{"formula": "Sr4V4O11", "sg": "Pm", "xc": "r²SCAN+U, with HSE06's ε∞", "static relative permittivity": 32.6}
{"formula": "ZrSnTe4", "sg": "Cmc21", "xc": "r2SCAN", "formation enthalpy [eV per atom]": -0.64}
{"formula": "BaBi2Nb2O9", "sg": "Cmc21", "xc": "HSEsol", "total magnetic moment per atom [Bohr magnetons per atom]": 0.00}
{"formula": "V2AlB6", "sg": "P6/mmm", "case": "(10-11) surface plane", "xc": "r2SCAN", "surface energy σ [J/m²]": 2.42}
{"formula": "K2Cd3GeP4", "sg": "Cm", "xc": "r2SCAN", "phonon mean free path at 50% cumulative lattice thermal conductivity at 300 K (BTE, r2SCAN) [nm]": 9.3, "τ_4ph⁻¹/τ_tot⁻¹ for heat-carrying modes (r2SCAN-BTE, T = 300 K) [%]": 15.2}
{"formula": "CuMnVO4", "sg": "Cmcm", "xc": "Boltzmann equation in r²SCAN+U", "average phonon linewidth-to-frequency ratio at 300 K from the Boltzmann transport equation with r2SCAN+U [%]": 14.12}
{"formula": "normal spinel ZnFe2O4", "xc": "HSE06", "calculated bandgap [eV]": 2.42, "expt.": "band gap 1.9 eV (spinel)"}
{"formula": "Mg30FeNbO32", "sg": "P4/mmm", "xc": "r²SCAN+U", "formation enthalpy [eV per atom]": -2.93}
{"formula": "NaCa2LaF8", "sg": "I4/mmm", "xc": "HSE06", "calculated minimum direct band gap [eV]": 9.21}
{"formula": "SrLa2WO7", "sg": "P21/c", "xc": "HSE06", "formation enthalpy [eV per atom]": -3.08}
{"formula": "RbMgNiF6", "sg": "Imma", "xc": "r²SCAN+U", "max. atomic moment [μ_B]": 0.89, "J_s [T]": 0.00, "min(E_non-FM) − E_FM [meV per magnetic atom]": -32}
{"formula": "ZrTeSe", "sg": "P3m1", "xc": "HSE06", "total magnetic moment per atom [Bohr magnetons per atom]": 0.00}
{"formula": "Hf2Mn3Ir", "sg": "P63/mmc", "xc": "r2SCAN", "G [GPa]": 86, "E [GPa]": 212}
{"formula": "Ba2CuScO4", "sg": "P4/mmm", "xc": "r2SCAN", "formation enthalpy [eV per atom]": -2.80}
{"formula": "LiAlTe2", "sg": "I-42d", "xc": "r²SCAN's bands fitted to HSE06's (with spin-orbit coupling)", "bandgap of the input band structure (HSE06 with SOC) [eV]": 2.89}
{"formula": "Sc4GaS3", "sg": "Cmmm", "xc": "r2SCAN", "total magnetic moment per atom [Bohr magnetons per atom]": 0.00}
{"formula": "Zn2TeO5", "sg": "Pna21", "xc": "r2SCAN", "total magnetic moment per atom [Bohr magnetons per atom]": 0.00}
{"formula": "Li5NiMn2O8", "sg": "C2/m", "xc": "r²SCAN+U", "phonon mean free path at 50% cumulative lattice thermal conductivity at 300 K (BTE, r2SCAN+U) [nm]": 20.7, "r2SCAN+U BTE 4ph share of heat-carrying phonon scattering at T = 300 K [%]": 25.0}
{"formula": "Sr2Ti6O13", "sg": "C2/m", "case": "gap: own, wavelength: 248, period: 100, width: 30, height: 150", "xc": "Meep, on r²SCAN", "polarization extinction ratio (PER) of the wire grid at 248 nm [dB]": 28.3, "WGP transmittance at 248 nm [%]": 46}
{"formula": "ZnRh2O4", "sg": "Fd-3m", "xc": "HSE06", "average volume per atom [Å^3/atom]": 11.0, "expt.": "volume 11.12 Å³/atom (diffraction)"}
{"formula": "VFeAs2", "sg": "Pmc21", "xc": "r2SCAN", "calculated density [g/cm³]": 6.87, "formation energy with respect to competing phases [meV per atom]": 37, "E_coh per atom [eV per atom]": 4.11, "electronic DOS g(E_F) [per eV per atom]": 0.40}
{"formula": "SrO3", "sg": "Aea2", "xc": "r2SCAN", "calculated density [g/cm³]": 3.95, "formation energy with respect to competing phases [meV per atom]": 71, "E_coh per atom [eV per atom]": 4.09}
{"formula": "Ca2CoIn8", "sg": "P4/mmm", "xc": "r2SCAN", "G [GPa]": 32, "E [GPa]": 80}
{"formula": "Rb2HfO3", "sg": "Pnma", "case": "temperature: 300", "xc": "HSE06", "component of the lattice thermal conductivity tensor along c at 300 K (DFT-HSE06, BTE) [W m-1 K-1]": 0.79}
{"formula": "SrCaSn", "sg": "Pnma", "xc": "HSE06", "calculated minimum direct band gap [eV]": 0.67, "calculated E_g^SOC [eV]": 0.63, "calculated density [g/cm³]": 3.87, "formation energy with respect to competing phases [meV per atom]": -35}
{"formula": "Li4P2O7", "sg": "P-1", "xc": "HSE06", "remark": "without LO-TO splitting", "ω_max(Γ) [cm-1]": 1210}
{"formula": "Y2Ni2Hg", "sg": "Cmmm", "xc": "r2SCAN", "formation enthalpy [eV per atom]": -0.49}
{"formula": "Cu2CdSiSeS3", "sg": "Cm", "xc": "r2SCAN", "average volume per atom [Å^3/atom]": 19.8}
{"formula": "Mg4MnTe4Se", "sg": "I-4", "xc": "r²SCAN+rVV10", "max. atomic moment [μ_B]": 4.40, "J_s [T]": 0.00, "min(E_non-FM) − E_FM [meV per magnetic atom]": -1}
{"formula": "LiBC", "sg": "P63/mmc", "xc": "r2SCAN", "κ_ph,a (300 K, r2SCAN BTE) [W m-1 K-1]": 129.17, "BTE-calculated b-direction phonon thermal conductivity κ_ph at 300 K in r2SCAN [W m-1 K-1]": 129.17, "lattice thermal conductivity κ_L in the c direction at 300 K from the phonon BTE with the r2SCAN functional [W m-1 K-1]": 27.12, "phonon mean free path at 50% cumulative lattice thermal conductivity at 300 K (BTE, r2SCAN) [nm]": 40.9, "r2SCAN-BTE orientationally averaged lattice thermal conductivity at 300 K in the isotopically pure limit [W m-1 K-1]": 108.05, "τ_4ph⁻¹/τ_tot⁻¹ for heat-carrying modes (r2SCAN-BTE, T = 300 K) [%]": 11.0}
{"formula": "Pt2Mo-type MoNi2", "sg": "Immm", "case": "(110) surface plane, nonmagnetic calculation", "xc": "r²SCAN+rVV10", "surface energy σ [J/m²]": 2.82}
{"formula": "Li5Mn6O12", "sg": "P1", "xc": "PBEsol+DMFT at 600 K with no U on the anions, paramagnetic, at long wavelengths", "long-wavelength refractive index from DMFT": 2.226}